compound & symmetry & system & method & remark & result & experiment \\
\hline
HfO2 & P42/nmc & - & GGA-PBEsol & doubtful & shear modulus (Hill average) 77.92 GPa; Young's modulus (Hill average) 207.7 GPa; elastic constant C11 402.3 GPa; elastic constant C12 244.9 GPa; elastic constant C13 70.79 GPa; elastic constant C33 341.4 GPa & HfO2 (P21/c): shear modulus 109.2 GPa (powder, sonic resonance at room temperature); HfO2 (phase not stated): Young's modulus 220 GPa \\
Mg2Pb & Fm-3m & on the lattice of Mg2Sn & r²SCAN & - & shear modulus (Hill average) 33.04 GPa; Young's modulus (Hill average) 80.71 GPa; elastic constant C11 85.51 GPa; elastic constant C12 29.71 GPa; elastic constant C44 36.98 GPa & unstrained Mg2Pb (Fm-3m): shear modulus 28.4 GPa (Voigt average from measured stiffnesses), Young's modulus 68.2 GPa, C11 71.7 GPa, C12 22.1 GPa, C44 30.9 GPa \\
WMoAgAl5 & No. 123 & - & PET-MAD-S 1.6 (machine-learned potential) & - & shear modulus (Hill average) 92.30 GPa; Young's modulus (Hill average) 228.0 GPa; elastic constant C11 229.6 GPa; elastic constant C12 141.7 GPa; elastic constant C13 75.70 GPa; elastic constant C33 249.0 GPa & - \\
face-centered cubic Rh & - & - & GFN1-xTB (tight binding) & - & shear modulus (Hill average) 88.99 GPa; Young's modulus (Hill average) 231.6 GPa; elastic constant C11 302.7 GPa; elastic constant C12 139.5 GPa; elastic constant C44 94.30 GPa & shear modulus 154.2 GPa (single crystal, Voigt average of elastic constants measured at room temperature), Young's modulus 380 GPa (fcc, 298 K, annealed), C11 413 GPa (fcc, 300 K), C12 194 GPa (single crystal), C44 184 GPa (single crystal) \\
Hf$_{3}$ZrN$_{4}$ & C2/m & - & PET-OMat-S (machine-learned potential) & - & shear modulus (Hill average) 134.5 GPa; Young's modulus (Hill average) 341.9 GPa; Poisson's ratio (Hill average) 0.271; longitudinal speed of sound in a polycrystal 5.967 km/s; transverse speed of sound in a polycrystal 3.343 km/s; elastic Debye temperature 486.9 K & - \\
dhcp Al & P6$_{3}$/mmc & - & EAM (force field) & - & shear modulus (Hill average) 22.82 GPa; Young's modulus (Hill average) 62.12 GPa; elastic constant C11 126.1 GPa; elastic constant C12 67.80 GPa; elastic constant C13 52.65 GPa; elastic constant C33 88.43 GPa & Al (Fm-3m): shear modulus 25 GPa, Young's modulus 70 GPa (bulk) \\
SbFeO$_{3}$ & R3m & - & PET-OMat-S (machine-learned potential) & - & shear modulus (Hill average) 22.21 GPa; Young's modulus (Hill average) 60.69 GPa; elastic constant C11 172.6 GPa; elastic constant C12 82.17 GPa; elastic constant C13 21.82 GPa; elastic constant C33 117.1 GPa & - \\
AlTi$_{4}$C$_{2}$As & P$\bar{6}$m2 & - & MACE-MPA-0 (machine-learned potential) & - & shear modulus (Hill average) 88.94 GPa; Young's modulus (Hill average) 223.4 GPa; elastic constant C11 281.3 GPa; elastic constant C12 111.8 GPa; elastic constant C13 97.92 GPa; elastic constant C33 211.2 GPa & - \\
Sn$_{7}$Si & P$\bar{4}$3m & - & DFT-LDA & doubtful & shear modulus (Hill average) 17.56 GPa; Young's modulus (Hill average) 47.16 GPa; elastic constant C11 72.70 GPa; elastic constant C12 38.77 GPa; elastic constant C44 17.97 GPa; Poisson's ratio (Hill average) 0.343 & - \\
Ba2SnPbO6 & P4/mmm & - & MACE-MPA-0 (machine-learned potential) & - & shear modulus (Hill average) 65.27 GPa; Young's modulus (Hill average) 164.3 GPa; Poisson's ratio (Hill average) 0.258; longitudinal speed of sound in a polycrystal 5.196 km/s; transverse speed of sound in a polycrystal 2.966 km/s; elastic Debye temperature 392.8 K & - \\
Zr4GeAlC2 & P-6m2 & - & SevenNet-0 (machine-learned potential) & - & shear modulus (Hill average) 45.00 GPa; Young's modulus (Hill average) 120.1 GPa; elastic constant C11 172.8 GPa; elastic constant C12 84.70 GPa; elastic constant C13 98.94 GPa; elastic constant C33 179.0 GPa & - \\
In$_{2}$TeSe & R3m & - & PBE+D4 & - & shear modulus (Hill average) 13.76 GPa; Young's modulus (Hill average) 35.19 GPa; elastic constant C11 55.61 GPa; elastic constant C12 17.21 GPa; elastic constant C13 15.87 GPa; elastic constant C33 35.06 GPa & - \\